Within B3PW91, Ga2Al4AsSb5 in Pmm2 is found to have a theoretical smallest direct gap of 1.669 eV.
Within DFT (LDA), CoNi3Se4 in P-43m, #215 (-1.5% (110) biaxial strain, out-of-plane dimension fixed) is found to have a magnetic moment of 0.12 μB per atom.
CrMoFe2As4 in Pm was studied in PBEsol+DMFT, where its largest lasting moment of a d shell in the paramagnet equals 2.440 μB and its largest instantaneous moment of a d shell equals 2.962 μB.
ilmenite-type magnesium metagermanate in R-3, #148 (-0.5% uniaxial strain parallel to [0001]) was studied in DFT-HSE06, where its lattice constant a equals 4.940 Å, its lattice constant c equals 13.67 Å, its density equals 4.998 g/cm³, its mean distance to the nearest neighbour equals 1.890 Å, its shortest distance from Ge to its first shell of neighbours equals 1.858 Å and its longest distance from Ge to its first shell of neighbours equals 1.945 Å. In experiments on unstrained MgGeO3 (R-3), a = 4.937, c = 13.741 Å (298 K, X-ray powder diffraction). In experiments on unstrained MgGeO3 (ilmenite, R-3), the density is 4.97 g/cm³.
SrMnWO6 in P312 was studied in DFT-HSE06, where its magnetic moment equals 0.33 μB per atom.
Fe6CN2 in P-31m, #162 (P = 10 GPa) was studied in DFT-PBEsol, where its magnetic moment equals 0.85 μB per atom.
Within DFT (LDA), MnHg3Se4 in P-43m, #215 ((111) plane strained biaxially by +1%) is found to have a volume of 26.8 Å³ per atom.
CsRbLaRuO6 in F-43m, #216 was studied in MACE-MPA-0 (machine-learned potential), where its longitudinal speed of sound in a polycrystal equals 5.105 km/s, its transverse speed of sound in a polycrystal equals 2.660 km/s and its elastic Debye temperature equals 349.1 K.
Within r2SCAN+D3(BJ), TiSn2Te6 in R-3, #148 (R-3 ordered phase, 33% dissimilar pairs) is found to have a volume of 30.4 Å³ per atom.
Mg2In4AlZnSn4 in I222, #23 ((010) plane strained biaxially by -1.5%) was studied in DFT-HSE06, where its volume equals 24.5 Å³ per atom.
C9H11ClN2O in P-1 (at 2 GPa) was studied in r2SCAN+D3(BJ) (remark: doubtful), where its hole mass (harmonic mean over directions) equals 1.607 m_e.
Within DFT-PBEsol, Ti6GaN in R-3, #148 is found to have a formation energy of -0.67 eV per atom.